Task: estimate the PET-OMAD-S (machine-learned potential) result for HfTiCo₂B₆ (C2/m, no. 12) (at p = 10 GPa).
Answer: average volume per atom 8.2 A^3/atom

Q: What does LDA give for intermetallic Pd$_{6}$NiBi (P4/mmm)?
A: The average volume per atom is 14.8 A^3/atom.

Task: estimate the rev-vdW-DF2 result for Sn$_{3}$PtSSe$_{7}$ (Cm).
Answer: average volume per atom 25.1 A^3/atom

Task: estimate the CHGNet 0.3.0 (machine-learned potential) result for wurtzite ZnS (P63mc) (-3% biaxial strain in the (11-20) plane).
Answer: average volume per atom 19.7 A^3/atom
Experimentally, unstrained ZnS (P63mc) has a volume of 19.81 Å³/atom (diffraction).

Task: estimate the PBEsol result for Ta2CrWN2 (P21/m).
Answer: average volume per atom 11.6 A^3/atom

Task: estimate the r²SCAN+D3(BJ) result for AlBN$_{2}$ (P2$_{1}$/m).
Answer: average volume per atom 11.0 A^3/atom

Task: estimate the SevenNet-l3i5 (machine-learned potential) result for Sr$_{2}$LaFe$_{3}$O$_{9}$ (strontium lanthanum iron oxide) (P$\bar{3}$m1) (+1% biaxial strain in the (0001) plane).
Answer: average volume per atom 12.2 A^3/atom

Task: estimate the PBEsol result for Li3NpS4 (Pmmm).
Answer: average volume per atom 18.3 A^3/atom

Task: estimate the PBEsol result for USnS (uranium tin sulfide) (P4/nmm).
Answer: average volume per atom 21.3 A^3/atom

Q: What does PBEsol give for Ti5C4N (Immm) (+1.5% biaxial strain in the (010) plane)?
A: The average volume per atom is 10.0 A^3/atom.

Q: What does LDA give for C$_{20}$H$_{12}$N$_{4}$S$_{4}$ (C2/c) (at 3 GPa)?
A: The average volume per atom is 9.0 A^3/atom.
As measured, C20H12N4S4 (C2/c) at ambient pressure has a volume of 11.37 Å³/atom (293 K, diffraction).

Task: estimate the r2SCAN result for Zn$_{8}$SeTe$_{7}$ (R3m).
Answer: average volume per atom 27.8 A^3/atom

Task: estimate the r2SCAN result for intermetallic Ti$_{6}$CrMn$_{5}$ (Cmmm) (remark: doubtful).
Answer: average volume per atom 14.1 A^3/atom

Task: estimate the HSE06+D3(BJ) result for CH4N2Te (P4/nmm).
Answer: average volume per atom 13.2 A^3/atom

Task: estimate the PBEsol result for Ti$_{2}$CdBr$_{4}$ (titanium cadmium bromide) (C2/m).
Answer: average volume per atom 27.5 A^3/atom

Task: estimate the PET-MAD-S 1.6+D3(BJ) (machine-learned potential) result for anticotunnite Li$_{2}$O (-1.5% uniaxial strain along [001]).
Answer: average volume per atom 7.2 A^3/atom
When unstrained Li2O (Fm-3m) is measured, the volume is 8.18 Å³/atom (diffraction).

Q: What does GFN1-xTB (tight binding) give for Sn$_{3}$GeSi$_{2}$ (C222)?
A: The average volume per atom is 27.8 A^3/atom.

Task: estimate the r²SCAN+rVV10 result for intermetallic Ti$_{6}$CoPd (I4/mmm).
Answer: average volume per atom 15.4 A^3/atom

Q: What does SevenNet-l3i5 (machine-learned potential) give for intermetallic Ta$_{2}$MnPt$_{9}$ (P4/mmm)?
A: The average volume per atom is 15.9 A^3/atom.

Task: estimate the Stillinger-Weber (force field) result for Hg$_{2}$STe (I$\bar{4}$2d).
Answer: average volume per atom 29.1 A^3/atom

Q: What does WC give for intermetallic Ti$_{4}$RuRh (P4/mmm)?
A: The average volume per atom is 15.0 A^3/atom.

Task: estimate the SevenNet-l3i5 (machine-learned potential) result for Pb$_{2}$ZrSnO$_{6}$ (lead zirconium tin oxide) (Pm) (-0.75% biaxial strain in the (001) plane).
Answer: average volume per atom 14.7 A^3/atom

Task: estimate the r2SCAN result for Ga$_{4}$AlAs$_{3}$Sb$_{2}$ (Imm2).
Answer: average volume per atom 25.1 A^3/atom

Task: estimate the HSE06 result for chalcopyrite CuGaS2 (I-42d) (-1% uniaxial strain along [110]).
Answer: average volume per atom 18.8 A^3/atom
Experimentally, unstrained CuGaS2 (I-42d) has a volume of 18.72 Å³/atom (diffraction).